Calculated properties

Formula & Symmetry & System & Method & Remark & Result & observed \\
\hline
TaAs & I41md & - & DFT (PBE) & - & volume 17.6 Å³ per atom & - \\
GaScN₂ & R-3m, no. 166 & (0001) biaxial strain, ε = +2% & DFT (PBEsol) & - & shear modulus (Hill average) 86.11 GPa; Young's modulus (Hill average) 224.6 GPa; elastic constant C11 377.0 GPa; elastic constant C12 111.1 GPa; elastic constant C13 89.60 GPa & - \\
TaZr₃C₄ & Pm-3m, no. 221 & - & DFT (PBE) & doubtful & energy of mixing from ZrC and TaC in the Fm-3m structure -17.17 meV/atom & - \\
GaIn₃P₄ & P-4m2, no. 115 & - & DFT (PBEsol) & - & hole mass (harmonic mean over directions) 0.137 m_e; shear modulus (Hill average) 35.82 GPa; Young's modulus (Hill average) 91.89 GPa; elastic constant C11 125.1 GPa; elastic constant C12 30.52 GPa & - \\
Ta2RuAl & I4/mmm & - & DFT (PBEsol) & - & resistivity times mean free path, ρλ (in the basal plane) 6.900 10⁻¹⁶ Ω m²; resistivity times mean free path, ρλ (along c) 8.872 10⁻¹⁶ Ω m² & - \\
ZnMgO₂ & R-3m, no. 166 & under biaxial strain of +4.5% in the (0001) plane, other dimensions fixed & HSE06@PBE & - & calculated smallest direct gap 3.956 eV & ZnMgO2 (alloy, P63mc): band gap 4.5 eV (film) \\
chalcopyrite CuGaTe2 & I-42d & - & r2SCAN+D3(BJ) & - & calculated band gap 0.79 eV & band gap 1.24 eV (300 K, p-type) \\
Al₃SrBa₂Ge₃H₃ & R3, no. 146 & - & DFT (PBE) & - & shear modulus (Hill average) 36.48 GPa; Young's modulus (Hill average) 86.90 GPa; highest zone-centre vibration of the computed cell 1239 cm⁻¹; energy of mixing from BaAlGeH and SrAlGeH in the P3m1 structure 2.205 meV/atom; Poisson's ratio (Hill average) 0.191; longitudinal speed of sound in a polycrystal 4.688 km/s & - \\
VWC₂ & R3m, no. 160 & - & DFT (PBEsol) & - & bulk modulus 241 GPa & - \\
SbGaNAs & Pmm2, no. 25 & - & DFT (r2SCAN) & - & density of states within about 0.2 eV of the Fermi level 0.230 states/eV per atom; mean Fermi velocity 5.833 10⁵ m/s; Drude plasma energy (mean over directions) 3.518 eV; resistivity times mean free path, ρλ (mean over directions) 26.23 10⁻¹⁶ Ω m² & - \\
Al₄P₃As & P-4m2, no. 115 & - & DFT (PBE) & - & energy of formation -0.59 eV per atom & - \\
beta-Si3N4 & P63/m & started as P63 & HSE06+D3(BJ) & - & calculated band gap 5.78 eV & Si3N4 (amorphous): band gap 5.0 eV (stoichiometric) \\
TaTi₂C₃ & P-3m1, no. 164 & - & DFT (r2SCAN) & - & density of states within about 0.2 eV of the Fermi level 0.240 states/eV per atom; Drude plasma energy (mean over directions) 5.427 eV; Drude plasma energy (in the basal plane) 5.320 eV; Drude plasma energy (along c) 5.636 eV; resistivity times mean free path, ρλ (mean over directions) 11.93 10⁻¹⁶ Ω m²; resistivity times mean free path, ρλ (in the basal plane) 12.45 10⁻¹⁶ Ω m² & - \\
CsCl-type CuSc & - & - & PET-OMAD-S (machine-learned potential) & - & volume 16.5 Å³ per atom & volume 17.26 Å³/atom (diffraction) \\
NiIn2 & I4/mcm & - & MACE-MPA-0 (machine-learned potential) & - & volume 18.9 Å³ per atom & - \\
fluorite calcium difluoride & - & - & r2SCAN+rVV10 & - & calculated smallest direct gap 8.148 eV & smallest direct gap 12.1 eV (far-UV reflectance) \\